Calculated properties

| Compound | Symmetry | System | Theory | Result | lab value |
|---|---|---|---|---|---|
| Mo | Im-3m | at 20 GPa | r2SCAN+rVV10 | density of states within about 0.2 eV of the Fermi energy 0.545 states/eV per atom; average Fermi velocity 8.909 10⁵ m/s; Drude ħω_p (rms average over x, y and z) 9.386 eV; product of resistivity and electron mean free path, averaged over directions 5.699 10⁻¹⁶ Ω m² | Mo (Im-3m): product of resistivity and mean free path 6.2 10⁻¹⁶ Ω m² (film, 295 K, by Fuchs' model, Fuchs-Sondheimer fit of resistivity against thickness); Mo (Im-3m) at ambient pressure: plasma energy 7.5 eV |
| Hf2 Se6 Zr1 | No. 164 | (0001) in-plane biaxial strain of +1.6% | SevenNet-0+D3(BJ) (machine-learned potential) | min. optical phonon freq. at Γ (imag. as negative) 18.20 cm^-1 | - |
| As1 In1 | - | (001) in-plane biaxial strain of +2% | GFN1-xTB (tight binding) | total energy per atom referenced to zero strain 2.791 meV per atom; mean biaxial stress (tension positive) 0.786 GPa | - |
| Cd1 O5 Zn4 | No. 8 | - | vdW-DF | conduction-band effective mass 0.14 m₀ | - |